First-principles data

triclinic W$_{12}$Al$_{7}$PtO$_{48}$ (No. 1); DFT-r2SCAN; volume: 15.5 Å³ per atom
HeV54 (P-4m2), no spin; DFT-r2SCAN; volume: 13.1 Å³ per atom
monoclinic In$_{2}$BiAsS$_{6}$ (No. 4); r2SCAN+rVV10; volume: 23.3 Å³ per atom
Hf4Sn2CN (P-3m1); DFT-PBEsol; volume: 16.6 Å³ per atom
orthorhombic Rb$_{2}$Se$_{5}$ (No. 19); r2SCAN+rVV10; volume: 31.3 Å³ per atom; vs experiment: volume = 32.22 Å³/atom (diffraction)
orthorhombic CuCoHf (No. 63); DFT-r2SCAN; volume: 14.1 Å³ per atom
cubic Sn$_{2}$Ag$_{3}$Ge$_{3}$P$_{6}$ (No. 217); r2SCAN+rVV10; volume: 20.6 Å³ per atom; vs experiment: volume = 20.26 Å³/atom (diffraction)
monoclinic FeCaSi (No. 6), spin-restricted; DFT-r2SCAN; volume: 18.5 Å³ per atom
monoclinic Nb$_{2}$TiC$_{2}$ (No. 15); DFT-r2SCAN; volume: 12.9 Å³ per atom
HoSbTe3 (R-3m); r2SCAN+D4; volume: 34.0 Å³ per atom
hexagonal GaZr$_{6}$Te$_{2}$ (No. 189); DFT-r2SCAN; volume: 21.9 Å³ per atom
triclinic Co$_{12}$Sr$_{18}$O$_{35}$ (No. 1); DFT-r2SCAN; volume: 13.8 Å³ per atom
rhombohedral ZrSc$_{8}$N$_{6}$ (No. 148); r2SCAN+rVV10; volume: 14.1 Å³ per atom
BiSb3Te3 (R3m); r2SCAN+rVV10; volume: 32.9 Å³ per atom
orthorhombic Ag$_{3}$BaF$_{6}$ (No. 65); DFT-r2SCAN; volume: 18.1 Å³ per atom
orthorhombic Y$_{2}$B$_{4}$C (No. 71); DFT-r2SCAN; volume: 11.7 Å³ per atom
SrCu2SiS4 (P3121); DFT-HSE06; volume: 20.3 Å³ per atom
cubic Si$_{63}$C (No. 215), spin-restricted; DFT-HSE06; volume: 19.7 Å³ per atom
monoclinic Mo$_{3}$Zn$_{2}$K$_{2}$O$_{12}$ (No. 14); r2SCAN+U; volume: 16.1 Å³ per atom
tetragonal ZrHf (No. 123); DFT-r2SCAN; volume: 22.9 Å³ per atom
hexagonal Ru$_{12}$Th$_{2}$As$_{7}$ (No. 174); DFT-r2SCAN; volume: 15.8 Å³ per atom
NaGaP (C2/m); DFT-HSE06; volume: 21.1 Å³ per atom
orthorhombic OsY$_{4}$Te (No. 62); r2SCAN+rVV10; volume: 26.4 Å³ per atom
chalcopyrite ZnGeAs$_{2}$ (No. 122); r2SCAN+rVV10; volume: 22.3 Å³ per atom; vs experiment: volume = 22.40 Å³/atom (diffraction)
rhombohedral Ta$_{3}$C (No. 166); DFT-r2SCAN; volume: 15.1 Å³ per atom
tetragonal InAu$_{2}$Ho$_{2}$ (No. 127); DFT-r2SCAN; volume: 22.9 Å³ per atom
monoclinic Nb$_{4}$Bi$_{5}$AgO$_{18}$ (No. 8); DFT-r2SCAN; volume: 13.7 Å³ per atom
tetragonal Au$_{4}$Pd$_{2}$Pm (No. 139); DFT-r2SCAN; volume: 18.7 Å³ per atom
monoclinic In$_{24}$ZnAg$_{8}$P$_{16}$Te$_{16}$ (No. 8), spin-restricted; r2SCAN+rVV10; volume: 28.9 Å³ per atom
monoclinic V$_{3}$CaO$_{8}$ (No. 12); DFT-r2SCAN; volume: 13.3 Å³ per atom
tetragonal Al$_{2}$Ba$_{2}$KF$_{11}$ (No. 139); DFT-r2SCAN; volume: 15.5 Å³ per atom
BaSrPrNbO6 (P-1); r2SCAN+rVV10; volume: 15.4 Å³ per atom